With MACE-MPA-0 (machine-learned potential), we obtain for LaYSc2O6 (space group P3m1) (remark: without LO-TO splitting) a highest zone-center phonon frequency of 612 cm-1. Calculations on gadolinium scandate (space group P3m1, No. 156) with SevenNet-0 (machine-learned potential) yield an elastic constant C11 of 204.8 GPa, an elastic constant C12 of 156.4 GPa, an elastic constant C13 of 79.11 GPa, an elastic constant C33 of 134.5 GPa and an elastic constant C44 of 56.35 GPa. Calculations on Sr2SnGeF8 (space group P4mm) with r²SCAN+SOC (remark: doubtful: the result may have an error that comes from the set-up or the analysis) yield a mean electron effective mass of 0.74 m_e. With HSE06@PBE, we obtain for silver gallium sulfide (space group I-42d, No. 122) (on the lattice of AgGaSe2) a calculated smallest direct gap of 1.804 eV. Experiment gives unstrained AgGaS2 (I-42d) a band gap of 2.73 eV. Calculations on O8 Sn3 Zr1 (space group P2, No. 3) with PBE yield a density of 6.394 g/cm³, a mean distance to the nearest neighbour of 2.061 Å, a lattice constant a of 4.872 Å, a lattice constant b of 5.801 Å, a lattice constant c of 5.288 Å and a β of the conventional cell of 91.04 °. With PBEsol, we obtain for Cu1 Mn1 Rb1 S2 (space group I-4m2, No. 119) a net magnetic moment of 0.00 μB/atom. With optB86b-vdW, we obtain for Au6 Cd1 Li1 (space group P4/mmm, No. 123) a formation energy of -0.24 eV/atom. With PBE+D3(BJ), we obtain for F1 N2 P1 Ta2 (space group Pc, No. 7) a density of 9.108 g/cm³, a mean distance to the nearest neighbour of 2.131 Å, a lattice constant a of 6.029 Å, a lattice constant b of 5.172 Å, a lattice constant c of 5.240 Å and a β of the conventional cell of 101.0 °. Calculations on a two-dimensional (2D) nanosheet of phosphorus (+0.8% biaxial strain in its plane) with revPBE (remark: without LO-TO splitting) yield a highest zone-center phonon frequency of 448 cm-1. Calculations on Ga5AlN3Sb3 (space group Pm) with PBE yield a lattice constant a of 7.838 Å, a lattice constant b of 3.262 Å, a lattice constant c of 10.80 Å, a density of 4.747 g/cm³, a mean distance to the nearest neighbour of 2.177 Å and a β of the conventional cell of 97.37 °. With PBE, we obtain for a two-dimensional (2D) nanosheet of Hf1 S4 Se2 Sn2 (remark: doubtful) an electron affinity of 5.70 eV. With PBE, we obtain for B1 Ni6 Tl4 (space group P6₃/mmc, No. 194) a formation energy of 0.05 eV/atom. With Tersoff (force field), we obtain for ordered Ge₀.₈₇₅Si₀.₁₂₅ (space group Amm2, No. 38) a lowest optical phonon at the zone centre (negative if imaginary) of 109.8 cm⁻¹. Calculations on Al8 Ta1 Ti2 W1 (space group Imm2, No. 44) with PBEsol yield a longest distance from Ta to its first shell of neighbours of 3.085 Å. With PBE, we obtain for B2 ZrRu (space group Pm-3m, No. 221) (+2.4% biaxial strain in the (001) plane) a volume of 18.1 Å³/atom. Experiment gives unstrained ZrRu (Pm-3m) a volume of 17.21 Å³/atom (diffraction). Calculations on Fe3CoPtNi (space group P3m1) (-2.25% biaxial strain in the (0001) plane) with r2SCAN yield a calculated band gap of 0.00 eV.